Crystal & Symmetry & Case & Functional & Remark & Result & experiment \\
\hline
Al$_6$P$_5$As & C222 & - & DFT-r2SCAN & - & mass density 2.599 g cm⁻³; mean nearest-neighbour distance 2.377 Å; a 5.506 Å; cell length b 16.51 Å; unit-cell edge length c 5.505 Å; mean Al-site bond distance (CN = 4) 2.384 Å & - \\
CuSbTe$_2$ & R-3m & - & DFT-PBE & - & average DOS within approximately ±0.2 eV of the Fermi level 0.342 states/eV per atom; Fermi-surface average of v$_F$ 8.650 10⁵ m/s & - \\
Li$_2$AgCl$_3$ (lithium silver chloride) & Immm & - & DFT-HSE06 & - & calculated bandgap 4.16 eV & - \\
ZnLa$_2$TiO$_6$ (zinc lanthanum titanium oxide) & R-3 & - & DFT-HSE06 & - & calculated bandgap 4.73 eV & ZnLa2TiO6 (P21/c): band gap = 3.9 eV (powder, diffuse reflectance) \\
KCuMoN$_2$ (potassium copper molybdenum nitride) & P-4m2 & - & vdW-DF2 & - & volume 17.8 A^3/atom & - \\
Mo$_6$IrAu intermetallic & Pm-3 & - & rev-vdW-DF2 & - & average DOS within approximately ±0.2 eV of the Fermi level 1.071 states/eV per atom & - \\
Li$_2$SbBiO$_6$ & R3 & - & DFT-PBEsol & - & mass density 6.142 g cm⁻³; mean nearest-neighbour distance 2.034 Å; a 5.352 Å; unit-cell edge length c 14.41 Å; mean Sb-site bond distance (CN = 6) 2.014 Å & - \\
ZrBr2 & - & sheet & DFT-PBEsol & - & formation energy -1.51 eV per atom & - \\
Si$_7$C$_3$ & R3m & under biaxial strain of -0.75% in the (0001) plane & MEAM (force field) & - & ΔE vs. the undeformed cell 1.427 meV atom⁻¹; mean in-plane stress (negative in compression) -2.135 GPa & - \\
K$_2$MgSiO$_4$ & F-43m & - & DFT-PBE & doubtful & orientationally averaged effective hole mass (harmonic average) 2.048 mₑ & - \\
ScNbO$_4$ (scandium niobium oxide) & Cmmm & - & DFT-PBE & - & lowest zone-centre optic mode frequency (negative when imaginary) -150.2 cm^-1 & - \\
tausonite (SrTiO$_3$) & - & - & GW (G0W0 from PBE) & - & calculated bandgap 3.19 eV & band gap = 3.2 eV (powder, photoelectrochemical photocurrent spectrum) \\
ordered Ga$_{0.5}$Al$_{0.5}$As$_{0.5}$P$_{0.5}$ & Pmm2 & P = 3 GPa & PET-OMat-S+D3(BJ) (machine-learned potential) & - & volume 20.7 A^3/atom & - \\
Sr2ZrSnO6 & P4/mmm & on the lattice of Sr2TiSnO6 & DFT-PBEsol & - & mean nearest-neighbour distance 2.146 Å; mean Zr-site bond distance (CN = 6) 1.999 Å & - \\
Pd & - & - & DFT-PBE & - & volume 15.5 A^3/atom & volume = 14.75 Å³/atom (diffraction) \\
Li$_2$SiO$_3$ & Cmc2$_1$ & - & DFT-r2SCAN & - & electron effective mass m* 0.57 mₑ & - \\